Calculated properties

tetragonal RbSn2Br5 (I4/mcm) was studied in rVV10, where its volume equals 32.3 Å³ per atom.
Na (Im-3m) was studied in r2SCAN, where its elastic constant C66 equals 6.5 GPa.
Experiment gives LaAg (Pm-3m) a volume of 26.58 Å³/atom (diffraction). CsCl-type LaAg was studied in LDA, where its volume equals 25.5 Å³ per atom.
In experiments on BaMn2Sb2 (I4/mmm), the ordered moment is 3.83 μB (for Mn, at 6 K, by neutron diffraction, on a single crystal). tetragonal BaMn2Sb2 (I4/mmm) was studied in optB88-vdW, where its spin moment of Mn equals 3.67 μB.
Within r²SCAN+D3, barite (BaSO4) is found to have an elastic constant C33 of 116 GPa, an elastic constant C44 of 7.9 GPa and an elastic constant C66 of 27.7 GPa.
In the lab, RbPb2Br5 (I4/mcm) shows an optical gap of 3.42 eV (polarized optical absorption edge). Within QSGW with the vertex, tetragonal RbPb2Br5 (I4/mcm) (based on the r²SCAN-rVV10 crystal structure) is found to have a calculated least direct gap of 5.53 eV.
As measured, Sb2Te3 (R-3m) has a volume of 31.24 Å³/atom (diffraction). Within r²SCAN-L, rhombohedral Sb2Te3 (R-3m) is found to have a volume of 34.7 Å³ per atom.
Measurements on SbAs (R-3m) find a volume of 25.35 Å³/atom (diffraction). rhombohedral SbAs (R3m) was studied in HSE06, where its volume equals 25.9 Å³ per atom.
Experiment gives EuF3 (Pnma) a = 6.616, b = 7.013, c = 4.392 Å (diffraction, on the paper's own axes). orthorhombic EuF3 was studied in r²SCAN+rVV10, where its lattice constant a equals 6.624 Å, its lattice constant b equals 6.990 Å and its lattice constant c equals 4.338 Å.
inverse spinel NiFe2O4 (Imma) (at the r2SCAN+U geometry) was studied in HISS, where its calculated band gap equals 3.55 eV.
low-temperature GeS2 (Fdd2) was studied in revPBE+D3, where its calculated least direct gap equals 2.40 eV.
In the lab, Ru (P63/mmc) shows a volume of 13.55 Å³/atom (diffraction). Within BEEF-vdW, hexagonal close-packed Ru is found to have a volume of 13.9 Å³ per atom.
In the lab, FeSO4 (Pnma) shows a = 8.704, b = 6.801, c = 4.787 Å (293 K, diffraction, on the paper's own axes). Within r2SCAN, β-FeSO4 is found to have a lattice constant a of 8.710 Å and a lattice constant b of 6.771 Å.
Within HSEsol, cubic YbB6 (Pm-3m) is found to have a volume of 9.9 Å³ per atom.
tetragonal CsPb2Br5 (I4/mcm) was studied in r²SCAN+D3, where its isotropic shear modulus equals 10.5 GPa, its isotropic Young's modulus equals 26.1 GPa, its isotropic Poisson's ratio equals 0.248, its elastic constant C11 equals 36.4 GPa, its elastic constant C12 equals 21.5 GPa and its elastic constant C13 equals 9.2 GPa.
Experimentally, WSi2 (I4/mmm) has a formation enthalpy of -0.317 eV/atom. tetragonal WSi2 (I4/mmm) was studied in AM05, where its formation energy equals -0.50 eV per atom.
alpha-MnMoO4 was studied in PBE+D3 (remark: D3 may have made this false), where its spin moment of Mn equals 3.90 μB.
When K2AgVS4 (Fddd) is measured, a = 5.807, b = 12.939, c = 22.296 Å (diffraction, on the paper's own axes). Within HSE06+D3, K2AgVS4 (Fddd) is found to have a lattice constant a of 5.735 Å, a lattice constant b of 12.566 Å and a lattice constant c of 21.410 Å.
Experiment gives Ba2B6O9(OH)4 (P21) a volume of 9.86 Å³/atom (296 K, diffraction). Within rev-vdW-DF2, monoclinic Ba2B6O9(OH)4 (P21) is found to have a volume of 9.9 Å³ per atom.
Within r²SCAN+D3, cubic YB6 (Pm-3m) is found to have an elastic constant C33 of 492 GPa, an elastic constant C44 of 39.8 GPa and an elastic constant C66 of 39.8 GPa.
Within HSE06+D3, perovskite SrGeO3 is found to have an electronic permittivity of 3.92.
Experiment gives Na5Al3F14 (P4/mnc) a formation enthalpy of -7581.4 kJ/mol (chiolite, single crystal, 298.15 K, solid-electrolyte emf). chiolite (Na5Al3F14) was studied in LDA, where its formation energy equals -3.47 eV per atom.
Experiment gives CuInO2 (R-3m) a = 3.29, c = 17.39 Å (3-layer polytype, powder). delafossite CuInO2 was studied in PBE+D3, where its lattice constant a equals 3.323 Å and its lattice constant c equals 17.437 Å.
As measured, Ba2In2Se5 (Pbca) has a = 12.225, b = 13.657, c = 13.182 Å (diffraction, on the paper's own axes). orthorhombic Ba2In2Se5 (Pbca) was studied in B3LYP, where its lattice constant a equals 12.690 Å, its lattice constant b equals 14.093 Å and its lattice constant c equals 13.610 Å.
In experiments on MoN (P63mc), the shear modulus is 190 GPa (ultrasonic sound velocities). delta3-MoN was studied in r²SCAN+rVV10, where its isotropic shear modulus equals 208 GPa, its isotropic Young's modulus equals 525 GPa, its isotropic Poisson's ratio equals 0.261, its elastic constant C11 equals 563 GPa, its elastic constant C12 equals 254 GPa and its elastic constant C13 equals 230 GPa.
Measurements on CdSiP2 (I-42d) find a formation enthalpy of -108.8 kJ/mol, or -0.2819 eV/atom. Within HSE06+D3, CdSiP2 (I-42d) is found to have a formation energy of -0.25 eV per atom.
In experiments on Lu (P63/mmc), the longitudinal speed of sound is 2.765 km/s (293 K), the transverse speed of sound is 1.574 km/s (293 K) and the Debye temperature is 166 K (298 K). Within rVV10, hcp Lu is found to have a longitudinal speed of sound of 3.06 km/s, a transverse speed of sound of 1.81 km/s and a Debye temperature of 195 K.
Measurements on LiInTe2 (I-42d) find a band gap of 1.46 eV (chalcopyrite). chalcopyrite LiInTe2 (I-42d) was studied in PBE, where its calculated least direct gap equals 1.38 eV.
In experiments on Tm (P63/mmc), the shear modulus is 30.5 GPa (hcp, 300 K), the Young's modulus is 74 GPa (CRC handbook value), the Poisson's ratio is 0.213 (hcp, 300 K), the C11 is 92.5 GPa (ultrasonic velocities at room temperature) and the C12 is 33.5 GPa (ultrasonic velocities at room temperature). Within OFR2, hcp Tm (P63/mmc) is found to have an isotropic shear modulus of 32.9 GPa, an isotropic Young's modulus of 80.4 GPa, an isotropic Poisson's ratio of 0.221, an elastic constant C11 of 94.2 GPa, an elastic constant C12 of 29.8 GPa and an elastic constant C13 of 22.2 GPa.
cubic HgCr2S4 (Fd-3m) was studied in PBEsol, harmonic, on the crystal relaxed again in that (remark: without LO-TO splitting), where its highest zone-center phonon equals 377 cm⁻¹.
Experimentally, SbTeI (C2/m) has a = 13.698, b = 4.229, c = 9.191 Å (monoclinic, single crystal, single-crystal XRD, on the paper's own axes). monoclinic SbTeI (C2/m) was studied in r²SCAN+D3, where its lattice constant a equals 13.894 Å, its lattice constant b equals 4.254 Å, its lattice constant c equals 9.380 Å and its cell angle β equals 129.12 degrees.
As measured, CePO4 (P21/c) has a formation enthalpy of -1939 kJ/mol (monoclinic). monoclinic CePO4 (P21/c) was studied in PBE, where its formation energy equals -2.92 eV per atom.